First-principles data

trigonal Hf2TiO6 [P-3m1, #164] was studied in rVV10 (remark: without LO-TO splitting), where its top optical phonon equals 561 cm⁻¹. Within GGA-PBEsol, CdTiTa [P4/nmm] is found to have a resistivity times mean free path, ρλ (in the basal plane) of 11.11 10⁻¹⁶ Ω m², a resistivity times mean free path, ρλ (along c) of 38.83 10⁻¹⁶ Ω m², a Poisson's ratio (Hill average) of 0.302, a longitudinal speed of sound in a polycrystal of 4.220 km/s, a transverse speed of sound in a polycrystal of 2.249 km/s and an elastic Debye temperature of 285.0 K. Within r²SCAN, rock-salt CdS [Fm-3m, #225] (+1% uniaxial strain along [111], other dimensions held) is found to have an energy relative to the unstrained cell of 0.581 meV/atom and a uniaxial stress, positive in tension of 1.304 GPa. Within GGA-PBEsol, InGa2AlAs4 [Pmm2] (+2.4% biaxial strain in the (100) plane) (remark: without LO-TO splitting) is found to have a top optical phonon of 353 cm⁻¹. AgPbBi [C2/m] was studied in MACE-MPA-0 (machine-learned potential) (remark: doubtful: the cells may differ in a second way, such as a distortion that only some of them made, so their differences needn't come from the stated change), where its lowest optical phonon at the zone centre (negative if imaginary) equals 25.12 cm⁻¹. MgScAgNi [F-43m] was studied in HISS, where its theoretical band gap equals 0.0 eV. tetragonal Li5PS [P4/mmm, #123] was studied in GGA-PBEsol, where its volume equals 14 Å³ per atom. orthorhombic C2N2 [Pbca, #61] (at 2 GPa) was studied in r²SCAN+D3(BJ), where its volume equals 14 Å³ per atom. Within SevenNet-l3i5 (machine-learned potential), orthorhombic Tl3ClBr2 [Immm, #71] is found to have an energy of formation of -1.0 eV per atom. trigonal Mn3HgSe2Te2 [P3m1, #156] was studied in PET-OMat-S (machine-learned potential) (remark: not the ground state), where its volume equals 30 Å³ per atom. Within mBJ, rosiaite-type CaSb2O6 (-3% biaxial strain in the (0001) plane) (remark: doubtful) is found to have a hole mass (harmonic mean over directions) of 5.162 m_e. In2O3 [Pbcn] (+1.5% uniaxial strain along [010]) was studied in r²SCAN, where its volume equals 12 Å³ per atom. Experiment gives unstrained In2O3 (R-3c) a volume of 12.61 Å³/atom (diffraction). Within SCAN+rVV10, triclinic InGa3S4Te2 [P1, #1] is found to have a volume of 26 Å³ per atom. Within GGA-PBEsol, MgZnO2 [C2/m] (at 2.5 GPa) is found to have a volume of 9 Å³ per atom. Within GGA-PBEsol, monoclinic InAl2P2As [Cm, #8] is found to have a volume of 23 Å³ per atom. Within HSE12s, L12 NiPt3 [Pm-3m] (remark: doubtful) is found to have a volume of 14 Å³ per atom. CdMg4STe4 [Imm2] was studied in GGA-PBEsol, where its highest zone-centre vibration of the computed cell equals 337.2 cm⁻¹. Within DD-RSH-CAM, trigonal GaSiCN [P3m1, #156] (on the lattice of AlSiCN) is found to have a theoretical band gap of 4.8 eV. rhombohedral Pb2Sn2SeTe3 [R-3m, #166] was studied in LDA, where its volume equals 30 Å³ per atom. Within PBEsol+DMFT, CoPtNi2 [F222] is found to have a largest lasting moment of a d shell in the paramagnet of 1.427 μB, a largest instantaneous moment of a d shell of 1.835 μB and a mass enhancement of the quasiparticles of 2.809. Within r²SCAN, monoclinic CdMgZn3STe4 [Cm, #8] is found to have a hole mass (harmonic mean over directions) of 0.298 m_e, a highest zone-centre vibration of the computed cell of 299.5 cm⁻¹ and an energy of mixing from CdZn4STe4 and CdMg4STe4 in the Imm2 structure of 14.77 meV/atom. Within r²SCAN, monoclinic YAgSe2 [C2/m, #12] (+1% biaxial strain in the (010) plane, other dimensions held) is found to have a mean distance to the nearest neighbour of 2.715 Å, a shortest distance from Y to its first shell of neighbours of 2.875 Å and a longest distance from Y to its first shell of neighbours of 2.906 Å. orthorhombic TlPO4 [Cmcm, #63] was studied in r²SCAN, where its volume equals 13 Å³ per atom. Experimentally, it has a volume of 12.73 Å³/atom (diffraction). hexagonal CsRbLa2O4 [P-6m2, #187] (+3% biaxial strain in the (0001) plane) was studied in GGA-PBEsol (remark: without LO-TO splitting), where its top optical phonon equals 399 cm⁻¹.